[TM] NaAgS (sodium silver sulfide) [No. 67] (remark: doubtful: it relaxed to a cell whose proportions differ from the given one's by over 8%): volume = 23 Å³/atom
[r2SCAN+rVV10] kesterite Ag2ZnSiSe4 (remark: doubtful): hole mass (harmonic mean over directions) = 0.425 m_e
[PBEsol+D3] tellurium (Te) [No. 152], ε = +1% along [0001], all other strain components zero (remark: doubtful: it relaxed to a cell whose proportions differ from the given one's by over 8%): energy relative to the unstrained cell = 0.816 meV/atom, uniaxial stress, positive in tension = 0.955 GPa
[HSE06 hybrid DFT] CaTiB4 (calcium titanium boride) [No. 191]: lowest optical phonon at the zone centre (negative if imaginary) = 217.6 cm⁻¹
[HSE06 hybrid DFT] BaAu2SnSe4 (barium gold tin selenide) [No. 23]: volume = 30 Å³/atom
[rVV10] BiSb3P4Se4 [No. 1]: lowest optical phonon at the zone centre (negative if imaginary) = 26.79 cm⁻¹
[PET-OMAD-S (machine-learned potential)] Al4NAs2Sb [No. 82]: energy of formation = -0.4 eV/atom
[DFT (PBEsol)] Ag4CuSi [P4/mmm]: elastic constant C33 = 130.7 GPa, elastic constant C44 = 19.08 GPa, Drude plasma energy (mean over directions) = 6.610 eV, Drude plasma energy (in the basal plane) = 6.802 eV, Drude plasma energy (along c) = 6.207 eV, resistivity times mean free path, ρλ (mean over directions) = 10.57 10⁻¹⁶ Ω m²
[HSE06 hybrid DFT] Cd3ZnSe3Te [Cm], at 3 GPa: theoretical smallest direct gap = 1.461 eV
[DFT-LDA] CuInGeS4 [I-4], +3% biaxial strain in the (100) plane: theoretical band gap = 0.9 eV
[N12] Si3C2Ge [No. 119], biaxially strained by -3% in the (100) plane: volume = 12 Å³/atom
[r2SCAN meta-GGA] GaAl3N3As [No. 156]: density of states within about 0.2 eV of the Fermi level = 0.128 states/eV per atom
[rigid-ion Morse (force field)] titanium orthosilicate (TiSiO4) [No. 65]: lowest optical phonon at the zone centre (negative if imaginary) = 37.98 cm⁻¹
[DD-RSH-CAM] InGaAlN3 (indium gallium aluminum nitride) [No. 8], biaxially strained by +1.6% in the (010) plane: theoretical smallest direct gap = 2.427 eV
[PET-MAD-S 1.6 (machine-learned potential)] Cs2AuCl (cesium gold chloride) [No. 63] (remark: without LO-TO splitting): top optical phonon = 133 cm-1
[r2SCAN meta-GGA] Fe-Ru-Ga compound FeRu3Ga12 [No. 38], +3.6% biaxial strain in (001), no Poisson relaxation (remark: without LO-TO splitting): top optical phonon = 313 cm-1
[r2SCAN meta-GGA] CaRhNiGa2 [I-4m2]: energy of formation = -0.6 eV/atom
[r2SCAN+SOC] TiGaSi (titanium gallium silicide) [No. 63], biaxially strained by -2.4% in the (001) plane: volume = 14 Å³/atom
[PBEsol+DMFT] Ir-Ru compound Ir5Ru [No. 123]: largest lasting moment of a d shell in the paramagnet = 0.104 μB, largest instantaneous moment of a d shell = 1.575 μB, mass enhancement of the quasiparticles = 1.038
[HSE06+D3(BJ)] Ge2SnS3Se3 [P3m1] (remark: doubtful: it includes the strain energy of another functional's geometry): energy of formation = -0.3 eV/atom
[mBEEF] Sr2AsBr [No. 166], biaxially strained by +2.4% in the (0001) plane: volume = 35 Å³/atom
[HSE06 hybrid DFT] MgY2SnN4 [I-42m]: bulk modulus = 119 GPa
[DFT-LDA] Rb3K3Te2SSe3 [No. 146]: energy of formation = -0.9 eV/atom
[WC] ZnTl2SiP4 [No. 121]: elastic Debye temperature = 286.2 K
[PET-OMat-S (machine-learned potential)] MgZnTe2 [P-4m2]: volume = 32 Å³/atom
[DFT-LDA] Sn2Ge2STeSe2 [No. 6]: energy of formation = -0.3 eV/atom
[PET-OMAD-S (machine-learned potential)] NaCl-type barium telluride: volume = 42 Å³/atom; vs measured: volume = 42.62 Å³/atom (diffraction)
[optB86b-vdW] Ti-Pt-Re compound Ti2PtRe [No. 123]: volume = 15 Å³/atom
[DFT (PBEsol)] Ta6O [C2/m], -2.4% biaxial strain in the (001) plane (remark: without LO-TO splitting): top optical phonon = 660 cm-1
[HISS] Sr2Ca2Mg2SbAsP2 [No. 8]: mean electron mass = 0.33 m_e
[r2SCAN meta-GGA] PdAgO2 [P63/mmc]: density of states within about 0.2 eV of the Fermi level = 0.753 states/eV per atom
[HSEsol] Sc3HfZr2P6 (scandium hafnium zirconium phosphide) [No. 12]: density of states within about 0.4 eV of the Fermi level = 0.296 states/eV per atom